Simulation summary

Co2Te3 [R-3] | MACE-MPA-0 (machine-learned potential) | average volume per atom 20.9 Å3/atom
GeBi3SbTe7 [P3m1] | rVV10 | average volume per atom 34.3 Å3/atom
Nb4IrCu3 [P4/mmm] | revPBE | average volume per atom 15.5 Å3/atom
LuAgZnP2 [P3m1] | SevenNet-0+D3(BJ) (machine-learned potential) | average volume per atom 18.3 Å3/atom
Ag3Sb [Pmmn] | PET-OMAD-S (machine-learned potential) | average volume per atom 18.6 Å3/atom [experimental value: volume = 19.03 Å³/atom (diffraction)]
Ru2Ni2Cu3Al7 [P4mm] | PET-OMat-S (machine-learned potential) | average volume per atom 13.0 Å3/atom
ScMn2O5 [Cmcm] | PBE+U | average volume per atom 12.0 Å3/atom
L12 Ni3Pd [Pm-3m] | PBEsol | average volume per atom 11.5 Å3/atom
Os3NiSb3As5 [Pm] | PET-OMat-S (machine-learned potential) | average volume per atom 19.0 Å3/atom
spinel MgNi2O4, magnetic ordering: ferromagnetic | PBEsol | average volume per atom 9.8 Å3/atom
InGaAlSb3 [Imm2], (100) in-plane biaxial strain of -2% | PBEsol | average volume per atom 29.9 Å3/atom
Pb7SeTe6 [C2/m], (001) in-plane biaxial strain of +0.8% | PET-OMat-S (machine-learned potential) | average volume per atom 34.9 Å3/atom